Computed values

formula, space group, case, functional, remark, result, measured
Pt1 S2, -, "point defect Pt_S× in a sheet, 36-atom cell, S-rich", mBEEF, doubtful: it includes the strain energy of another functional's geometry, formation energy 3.20 eV, -
monoclinic Ga2 Sr2 Zn1, C2/m, "(010) slab, 4.7 Å film", HSE12, -, calculated band gap 0.00 eV, -
monoclinic Al3 As3 Ga3 P1 Sb2, Cm, -, DFT-LDA, -, formation energy -0.32 eV atom⁻¹, -
GaB5N6, P-62m, -, HSE06 hybrid DFT, -, effective mass of electrons 0.94 m_0, -
hexagonal ordered Ba0.5Ca0.5As, P-6m2, "(11-20) slab, 9.4 Å film", r2SCAN meta-GGA, -, mean distance to the closest neighbouring atom 2.802 Å; slab thickness d between the centres of the outermost atoms 7.321 Å, -
Pt5Au4, I4/mmm, "(110) surface, 12.0 Å film", HSE06 hybrid DFT, -, calculated band gap 0.00 eV, -
tetragonal As1 Mn1 Pd5, P4/mmm, "point defect Va_Pd× (11-fold site), 28-atom cell, from the pure elements", DFT (PBEsol), -, formation energy 1.53 eV, -
CaLa2O2, -, "(101) film, about 12 Å thick (on the ordered crystal's own axes)", DFT (PBEsol), -, work function φ 2.17 eV, -
tetragonal perovskite CsSrCl3, -, "(100) slab, 3.9 Å film", HSE06+BSE, -, binding energy of the first direct exciton 2.556 eV; E_opt (first bright exciton) 2.840 eV, -
Sn2O3, -, sheet, r2SCAN meta-GGA, -, electron affinity (EA) 3.23 eV, -
hexagonal Al3 Co1 Nb2, P63/mmc, -, DFT (PBEsol), -, formation energy -0.46 eV atom⁻¹, -
triclinic Cr2 H4 K2 Mg1 O10, P-1, "point defect As_O (site 3 of 5), 1 in 20", HSE06 hybrid DFT, doubtful: it includes the strain energy of another functional's geometry, ΔE_sub 5.29 eV, -
monoclinic C1 Mn1 O3, P2/c, "point defect B_C, 1 in 6", HISS, not the ground state; doubtful, calculated maximum bandgap in the neighbourhood of the Fermi energy 2.275 eV, -
cubic Laves phase TiCo2, -, "point defect Nb_Ti, 1 in 8", r2SCAN+rVV10, -, density of states N(E) averaged over approximately EF ± 0.4 eV 1.322 states/eV per atom, -
Sn3Si5C3Ge5, Pm, "neutral Si vacancy (site 2 of 5), 32-atom cell, from the pure elements", PET-MAD-S 1.6 (machine-learned potential), -, formation energy 2.70 eV, -
monoclinic Hf2 Se8 Ta1 Ti1, C2/m, "point defect P_Se (next to 1 Hf and 2 Ta), 1 in 24", HSE06+D3(BJ), -, density of states N(E) averaged over approximately EF ± 0.4 eV 0.254 states/eV per atom, -
Nb3Mo13, Pm-3m, "neutral Mo vacancy (site 1 of 4), 32-atom cell", HSE06 hybrid DFT, doubtful, density of states N(E) averaged over approximately EF ± 0.4 eV 0.534 states/eV per atom, -
monoclinic O4 Sc1 Y1, Cm, "(010) slab, 7.1 Å film", HISS, -, calculated band gap 4.81 eV, -
tetragonal Hf1 Pd2 Pt1, I4/mmm, "(100) slab, 5.9 Å film", r2SCAN+D3(BJ), -, density of states N(E) averaged over approximately EF ± 0.2 eV 0.474 states/eV per atom, -
IrB2, Pmmn, "(001) surface, 8.0 Å film", DFT-LDA, -, work function φ 4.71 eV, -
monoclinic Co1 Ni4 Si10, C2/m, "point defect Sb_Si (site 1 of 5), 1 in 30", r2SCAN meta-GGA, -, ΔE_sub 2.18 eV, -
tetragonal Mg1 Pt1 Zr2, P4mm, -, AM05, -, density of states N(E) averaged over approximately EF ± 0.4 eV 0.586 states/eV per atom, -
TiCl2, Fmm2, "Zr substituting for Ti, 1 in 12", DFT-LDA, doubtful: it includes the strain energy of another functional's geometry, ΔE_sub -0.34 eV, -
tetragonal Cr1 Nb1 Pt6, P4/mmm, "point defect Va_Nb×, 32-atom cell", HSE06 hybrid DFT, -, density of states N(E) averaged over approximately EF ± 0.4 eV 0.570 states/eV per atom; spin polarisation of the electronic states near the Fermi level 12.71 %; maximum atom-resolved spin moment 3.560 Bohr magnetons, -
orthorhombic Ba1 Ga6 Mg2, Immm, "point defect La_Ba, 1 in 4", DFT (PBEsol), -, density of states N(E) averaged over approximately EF ± 0.4 eV 0.333 states/eV per atom, -
trigonal As2 La1 Pt2 Sr1, P-3m1, "(11-20) slab, 4.3 Å film", AM05, doubtful, work function φ 3.34 eV, -
InAg6Ga, P4/mmm, -, DFT (PBEsol), doubtful, refractive index at a wavelength of 589 nm 0.744; optical constant k at λ = 193 nm 1.592, -
tetragonal Ca1 Ir2 Zn4, I4/mmm, "(101) slab, 12.3 Å film", r2SCAN meta-GGA, -, calculated band gap 0.00 eV, -
tetragonal Co2 Hf1 Si2, I4/mmm, "point defect Bi_Si, 10% Bi", DFT (PBEsol), -, "unit-cell edge length a 3.733 Å; c lattice constant 9.729 Å; doped-site bond distance d_avg, averaged over the 5 nearest neighbours 2.482 Å; ΔV_atom/V_atom 4.483 %", -
Ca1 Mg5 Sn6, -, "thin (010)-oriented layer, about 14 Å thick ({110} on the underlying tetragonal axes), with Ag for the outermost Mg", HSE06 hybrid DFT, -, calculated band gap 0.00 eV, -
wolframite-type NiMoO4, P2/c, -, B1WC, not the ground state, calculated maximum bandgap in the neighbourhood of the Fermi energy 2.395 eV; calculated E_LUMO − E_HOMO 2.395 eV; maximum atom-resolved spin moment 1.653 Bohr magnetons, "band gap 1.7 eV (polycrystal, 295 K, optical reflectance edge); NiMoO4 (C2/m): ordered moment 1.45 μB (for Ni, 1.5 K, neutron powder diffraction)"
monoclinic Al1 O3 V1, P21/m, -, PBEsol+DMFT, not the ground state, largest local d moment surviving at long times in the paramagnet 1.952 Bohr magnetons; largest instantaneous d-shell magnetic moment 2.136 Bohr magnetons, -